Calculated properties

| Formula | Symmetry | System | Theory | Computed smallest direct gap [eV] | measured |
|---|---|---|---|---|---|
| MgLaNO | #29 | (100) face, 14.2 Å thin film | HISS | 2.860 | - |
| Al2B2N3As | Cm | (010) surface, 5.3 Å film | hybrid DFT (HSE06) | 2.724 | - |
| Cd$_{2}$SeTe | #31 | - | DFT (LDA) | 0.169 | - |
| RbHgBr$_{3}$ | #12 | - | OFR2 | 2.412 | - |
| cadmium metastannate (CdSnO$_{3}$) | #11 | (010) face, 11.4 Å thin film | DFT (PBEsol) | 0.863 | bulk CdSnO3 (Pnma): band gap 3.0 eV (powder) |
| germanium monotelluride (GeTe) | #19 | two-dimensional structure, layer count 2 | r2SCAN+rVV10 | 1.260 | - |
| Al$_{4}$N$_{2}$PAs | #156 | (11-20) face, 3.5 Å thin film | DFT (LDA) | 2.613 | - |
| SrGaP | Pnma | (110) surface, 7.7 Å film | hybrid DFT (HSE06) | 0.289 | - |
| GaAlBAs$_{3}$ | #8 | (010) face, 3.8 Å thin film | HLE17 | 2.341 | - |
| Ga$_{3}$AlPSb$_{3}$ | - | (11-20) surface slab, film thickness ~8 Å, plane indexed on the ordered lattice | DFT (r2SCAN) | 1.446 | - |
| PbCd$_{2}$SeTe$_{2}$ | #8 | (010) face, 11.3 Å thin film | DFT (PBEsol) | 1.499 | - |
| BaCa$_{3}$Se$_{4}$ | #123 | (110) face, 6.1 Å thin film | hybrid DFT (HSE06) | 3.089 | - |